r2SCAN, of the electrons alone, at long wavelengths predicts that InGaSe$_3$ in Cc, No. 9 has a refractive index of 2.603 and a double refraction of 0.110.

strained cells' levels (r2SCAN, without spin-orbit coupling) gives KNaNb$_2$N$_4$ in I-4, No. 82 (temperature: 300, bands: hse06, carriers: holes, doping: 19) a hole deformation potential of 2.8 eV.

r2SCAN+rVV10 predicts that ReSeS in F-43m (no spin) has a ρ$_{calc}$ of 8.80 g cm⁻³ and a cohesive energy (E$_{coh}$) of 5.17 eV atom⁻¹.

DFT (r2SCAN) predicts that K2Hg3Sn2F12 in C2/m (remark: without LO-TO splitting) has a top zone-centre optical mode of 586 1/cm.

r2SCAN+rVV10 predicts that BaPbSn in P-3m1, No. 164 has a volume per atom of 36 Å3/atom.

r2SCAN+rVV10 predicts that Te$_2$SeO$_7$ in Pmn2$_1$, No. 31 has a magnetic moment of 0.0 μB/atom.

DFT (r2SCAN) gives Lu$_2$ZrF$_{10}$ in P2$_1$, No. 4 a volume per atom of 18 Å3/atom.

DFT (PBEsol) gives CaPt$_2$B$_2$ in C2/m, No. 12 a ρ$_{calc}$ of 8.91 g cm⁻³ and a density of states at the Fermi level of 0.21 per eV per atom.

DFT (r2SCAN) predicts that KCa$_7$ in Fm-3m, No. 225 has a ΔH$_f$ of 0.1 eV atom⁻¹.

DFT (r2SCAN) predicts that FePSe in P21/c (temperature: 300) has a largest principal value of the r2SCAN BTE lattice thermal conductivity tensor at 300 K of 32.39 W/mK, a smallest principal value of the lattice thermal conductivity tensor at 300 K calculated with the r²SCAN functional of 24.92 W/mK, a lattice thermal conductivity anisotropy κ$_{max}$/κ$_{min}$ at 300 K (r2SCAN) of 1.3, a κ$_L$ (avg., isotopically pure, 300 K, r2SCAN-BTE) of 32.74 W/mK, a mean relative phonon linewidth at 300 K (r2SCAN) of 0.2 % and a four-phonon contribution to the total scattering rate of heat-carrying phonons at 300 K (BTE, r2SCAN) of 2 %.

r2SCAN+rVV10 gives Cs$_3$GeI$_3$Br$_2$ in Amm2, No. 38 a magnetic moment of 0.0 μB/atom.

DFT (PBEsol) gives Zr$_4$Ni$_4$TlPb$_3$ in P-43m, No. 215 a ρ$_{calc}$ of 10.17 g cm⁻³ and a density of states at the Fermi level of 0.53 per eV per atom.

DFT (PBE) gives CeThSi$_4$ in P6/mmm, No. 191 a volume per atom of 20 Å3/atom.

DFT (r2SCAN) gives Ca$_2$In in Pnma, No. 62 a spectral bandwidth of optical hyperbolicity of 0.00 eV, a C* value in CIELAB colour space of 4, a L* of 81, a CIELAB a* of -3, a CIELAB yellow-blue coordinate b* of 2 and a lowest principal plasma energy of 1.66 eV.

HSE06 with spin-orbit coupling gives CdGa$_2$Ge$_2$Te$_2$Br$_2$ in P-3m1, No. 164 an E$_g$ (HSE06+SOC) of 1.31 eV, a HSE06 spin splitting at the valence band maximum of 0.000 meV, a Rashba parameter at the valence band maximum (HSE06) of 0.00 eV Å, a spin splitting at the bottom of the conduction band with the HSE06 hybrid functional of 0.000 meV, an α$_R$ (CBM, HSE06) of 0.00 eV Å and a valley splitting Δ$_v$ of the valence band edge at the HSE06 level of 0.000 meV.

r2SCAN+rVV10 gives BaAsS3 in P21/c a ρ$_{calc}$ of 3.77 g cm⁻³, an energy above the convex hull of competing phases of 6 meV per atom and a cohesive energy (E$_{coh}$) of 4.08 eV atom⁻¹.

DFT (r2SCAN) gives BaAgCu3Se3 in Cmcm a ΔH$_f$ of -0.7 eV atom⁻¹.

DD-RSH-CAM with spin-orbit coupling predicts that LiI (lithium iodide) in P6$_3$mc, No. 186 has a computed E$_g$ of 6.7 eV. Experiment gives LiI (P63mc) an optical gap of 6.12 eV (film, exciton spectrum).

DD-r2SCANH with spin-orbit coupling predicts that ilmenite-type cadmium metagermanate has a computed E$_g$ of 4.4 eV.

DFT (r2SCAN) predicts that GaSi$_2$As in R3m, No. 160 has a magnetic moment of 0.0 μB/atom.

r2SCAN+rVV10 gives ThBC in Cmcm, No. 63 a ρ$_{calc}$ of 9.68 g cm⁻³, an energy above the convex hull of competing phases of 46 meV per atom, a cohesive energy (E$_{coh}$) of 7.33 eV atom⁻¹ and a density of states at the Fermi level of 0.56 per eV per atom. Experiment gives ThBC (P4122) a density of 9.47 g/cm³ (from unit cell).

vdW-DF-cx predicts that LiSbTeO$_6$ in P312, No. 149 has a magnetic moment of 0.0 μB/atom.

DFT (r2SCAN) gives GaSbO$_3$ in R3m, No. 160 a ρ$_{calc}$ of 6.29 g cm⁻³, an energy above the convex hull of competing phases of 111 meV per atom and a cohesive energy (E$_{coh}$) of 4.42 eV atom⁻¹.

hybrid DFT (HSE06) gives NaBiF4 in R-3m, #166 a computed minimum direct energy gap of 5.96 eV.